Within DFT (LDA), MnPS3 (C2/m) is found to have a largest on-site spin moment of 3.850 μB. In the lab, MnPS3 (C2/m) shows an ordered moment of 4.43 μB (monoclinic layered, antiferromagnetic, for Mn, neutron powder diffraction).
Mn2SeTe (P-6m2) was studied in SCAN, where its calculated minimum direct energy gap equals 1.107 eV. Experimentally, Mn2SeTe (alloy, P63mc) has a band gap of 2.7 eV (film, UV-visible optical transmission).
Within DFT-PBE, Rb2PtC2 (P-3m1) (on the lattice of Cs2PtC2) (remark: without LO-TO splitting) is found to have a highest optical phonon frequency at Γ of 1746 1/cm. In the lab, unstrained Rb2PtC2 (P-3m1) shows a highest zone-centre phonon of 1833 cm⁻¹ (powder, Raman).
Within SevenNet-l3i5 (machine-learned potential), NbAs (I4_1md) (on the lattice of NbP) is found to have a bulk modulus K of 284 GPa. Experiment gives NbAs (tetragonal, I41md) a bulk modulus of 179.6 GPa (powder, 300 K, high-pressure XRD).